{"compound": "WV7CN5", "space_group": "Amm2", "method": "PBE", "volume [Å^3/atom]": 9.9}
{"compound": "FeNi", "space_group": "Pm-3m", "method": "r2SCAN", "volume [Å^3/atom]": 11.5, "measured": "FeNi (P4/mmm): volume 11.49 Å³/atom (diffraction)"}
{"compound": "TiBaSe2H2", "space_group": "Pmm2", "method": "GLLB-SC", "CBM effective mass [m_e]": 0.73}
{"compound": "KLiMn3O6", "space_group": "C2", "system": "at 8 GPa", "method": "PBEsol", "distance from oxygen to the furthest atom in its first coordination sphere [Å]": 2.124, "relative volume variation [%]": -8.469}
{"compound": "MnP2GeSe6", "system": "two-dimensional (2D) nanosheet", "method": "PBE", "net magnetic moment μ [μB/atom]": 0.50}
{"compound": "MoNbSe3Te", "space_group": "P3m1", "system": "+2% biaxial strain in the (0001) plane", "method": "r²SCAN+D3(BJ)", "lattice strain perpendicular to the (0001) planes [%]": -0.747}
{"compound": "proustite Ag3AsS3", "method": "HSE06@PBE", "calculated bandgap [eV]": 1.88, "measured": "band gap 2.0 eV (approximate)"}
{"compound": "CsNO", "space_group": "Amm2", "method": "PBEsol", "formation energy [eV atom⁻¹]": -0.30}